Calculated properties

When WGeSi (space group P-62m) is calculated with PET-OMat-S (machine-learned potential) (remark: without LO-TO splitting), the highest phonon wavenumber at q = 0 (without LO–TO splitting) is 401 1/cm.
We ran PET-OMAD-S (machine-learned potential) on L12 TiRh$_{3}$ (+3% uniaxial strain along [001]) and found that its lowest ω$_{opt}$(Γ) (< 0 if imaginary) is 152.9 1/cm.
We ran DFT (r2SCAN) on Ga$_{3}$In$_{2}$As$_{4}$Sb (space group Imm2) (remark: doubtful: the gap is so narrow that the bands may be crossed or inverted) and found that its computed direct gap E$_{g}$,dir is 0.027 eV.
We ran MN12-SX on Y$_{2}$GeBrCl (space group C2/m) and found that its computed E$_{gap}$ is 0.63 eV.
When BGaAl3As5 (space group Imm2) is calculated with GFN1-xTB (tight binding), the lowest ω$_{opt}$(Γ) (< 0 if imaginary) is 23.45 1/cm.
We ran EV93 on MnGa$_{2}$S$_{2}$O$_{2}$ (space group C2) (remark: not the ground state) and found that its net magnetic moment μ is 0.71 μ_B/atom.
When WMnFeAl (space group F-43m) is calculated with SevenNet-0 (machine-learned potential), the V/N is 12.8 A^3/atom.
When InGaB$_{4}$N$_{6}$ (space group Cm) is calculated with DFT (r2SCAN), the lowest ω$_{opt}$(Γ) (< 0 if imaginary) is 52.33 1/cm.
We ran PET-OMAD-S (machine-learned potential) on Pb$_{4}$SSe$_{2}$Te (space group R3m) and found that its V/N is 28.9 A^3/atom.
When RbNaI$_{2}$O$_{6}$ (space group Pm) is calculated with SevenNet-0 (machine-learned potential) (remark: without LO-TO splitting), the highest phonon wavenumber at q = 0 (without LO–TO splitting) is 779 1/cm.
When B3 magnesium telluride (+2.4% uniaxial strain along [001]) is calculated with PET-OMat-S (machine-learned potential), the V/N is 34.7 A^3/atom. Experimentally, unstrained MgTe (P63mc) has a volume of 33.00 Å³/atom (diffraction).
We ran AK13 on gallium antimonate (space group P2/c) (remark: doubtful) and found that its m$_{h}$* (harmonic average over directions) is 6.893 m_0.
We ran DFT-PBEsol on RbCsGaF$_{5}$ (space group Pmmm) and found that its B$_{0}$ is 25 GPa.
We ran PET-OMAD-S (machine-learned potential) on Al$_{5}$PSb$_{4}$ (space group I-4) (+2.4% biaxial strain in the (001) plane) and found that its V/N is 27.7 A^3/atom.
When Ca2MgY3Te3Se3 (space group Cm) is calculated with DFT-PBEsol, the longitudinal wave speed c$_{L}$ in a polycrystal is 4.389 km s⁻¹, the polycrystalline shear wave velocity is 2.487 km s⁻¹ and the Debye temperature (elastic) is 278.6 K.
We ran rigid-ion Morse (force field) on barium zinc oxide (space group Cmcm) (-1% biaxial strain in the (001) plane) and found that its strain energy E$_{s}$ is 2.016 meV/atom and its average in-plane stress (tensile positive) is -2.133 GPa.